Crystal & Symmetry & System & Method & Result & experiment \\
\hline
Sr$_{2}$ScSbO$_{6}$ & I4/m & - & LDA (VWN) & computed E$_{g}$ (direct) 3.729 eV & - \\
TlSiS$_{3}$ & P$\bar{3}$1m & - & HISS & computed E$_{g}$ (direct) 1.941 eV & - \\
Al$_{4}$GaInN$_{6}$ & Cm, No. 8 & - & DFT-HSE06 & computed E$_{g}$ (direct) 3.628 eV & - \\
B$_{2}$O$_{6}$SiZn & R$\bar{3}$, No. 148 & - & DFT-PBEsol & computed E$_{g}$ (direct) 5.266 eV & - \\
AlB$_{2}$P$_{2}$As & Imm2 & - & LC-ωPBE & computed E$_{g}$ (direct) 6.110 eV & - \\
half-Heusler TiCoAs & F-43m & - & DFT-HSE06 & computed E$_{g}$ (direct) 2.692 eV & - \\
rock-salt CaSe & Fm-3m & +0.5% uniaxial strain along [111] & mBJ & computed E$_{g}$ (direct) 3.705 eV & unstrained CaSe (Fm-3m): smallest direct gap = 4.9 eV (at an unstated temperature) \\
Ga$_{2}$Te$_{5}$ & I4/m & +2.4% uniaxial strain along [001], other dimensions held & r2SCAN+D4 & computed E$_{g}$ (direct) 1.354 eV & Ga2Te5 (I4/m): smallest direct gap = 1.36 eV (film, optical absorption corrected for scattering) \\
CsK$_{2}$Br$_{3}$ & Immm & at 4 GPa & DFT-HSE06 & computed E$_{g}$ (direct) 5.966 eV & - \\
SrAsH & R3m & on the lattice of SrPH & DFT-HSE06 & computed E$_{g}$ (direct) 2.321 eV & - \\
Al4GaPAs4 & R3m & - & DFT-HSE06 & computed E$_{g}$ (direct) 2.362 eV & - \\
tetragonal HfO$_{2}$ & - & +2.4% biaxial strain in the (100) plane & DFT-HSE06 & computed E$_{g}$ (direct) 6.341 eV; E$_{strain}$ 10.20 meV atom⁻¹; average in-plane stress (σ$_{xx}$ + σ$_{yy}$)/2 (tensile > 0) 6.077 GPa & unstrained HfO2 (phase not stated): smallest direct gap = 5.9 eV \\